DFT results

| compound | space group | system | theory | remark | result | observed |
|---|---|---|---|---|---|---|
| hexagonal Ga₂La | P6/mmm, no. 191 | - | GGA-PBEsol | - | mass density 6.683 g/cm^3; ⟨d_NN⟩ 2.743 Å; unit-cell parameter a 4.270 Å; cell length c 4.380 Å; average distance from the La site to its 12 nearest neighbors 3.298 Å | a = 4.32, c = 4.396 Å (AlB2 type) |
| rhombohedral RbCrO₂ | R-3m, no. 166 | pressurized to 10 GPa | r²SCAN | - | net magnetization 0.75 Bohr magnetons per atom | - |
| cubic Mn₃Pt | Pm-3m, no. 221 | - | WC | not the ground state | net magnetization 0.49 Bohr magnetons per atom | - |
| CsCl-type muriate of potash | - | - | r²SCAN | doubtful: it includes the strain energy of another functional's geometry | total energy with respect to the NaCl-type structure 51.20 meV/atom | - |
| rhombohedral Pt₄NaSb₂ | R-3m, no. 166 | - | r²SCAN | - | enthalpy of formation -0.33 eV atom⁻¹ | - |
| tetragonal GaYN₂ | P-4m2, no. 115 | - | PET-OMAD-S (machine-learned potential) | - | cell volume per atom 14.4 Å³/atom | - |
| hexagonal NiCoRu₂ | P-6m2, no. 187 | - | PET-OMat-S (machine-learned potential) | - | enthalpy of formation 0.15 eV atom⁻¹ | - |
| Hf2Ti2C3N | R3m | at 6 GPa | GGA-PBE | - | volumetric strain -2.315 % | - |
| rhombohedral ordered CoGe₀.₂₅Si₀.₇₅ | R3, no. 146 | +2% [11-20] uniaxial strain, lateral dimensions fixed | r²SCAN | - | ⟨d_NN⟩ 2.315 Å; smallest first-neighbour distance of germanium 2.344 Å; maximum first-shell bond length around germanium 2.808 Å | - |
| hexagonal ordered W₀.₂₅Mo₀.₇₅S₂ | P-6m2, no. 187 | (0001) in-plane biaxial strain of +0.5% | optB88-vdW | - | electron band mass 0.63 m_0 | - |
| monoclinic Ag₇InO₄ | P2/m, no. 10 | - | TPSS | doubtful: it includes the strain energy of another functional's geometry | enthalpy of formation -0.08 eV atom⁻¹ | - |
| hexagonal yttrium(III) oxide | P-3m1, no. 164 | pressurized to 3 GPa | PET-MAD-S 1.6 (machine-learned potential) | - | cell volume per atom 13.3 Å³/atom | Y2O3 (Ia-3) at ambient pressure: volume = 14.81 Å³/atom (diffraction) |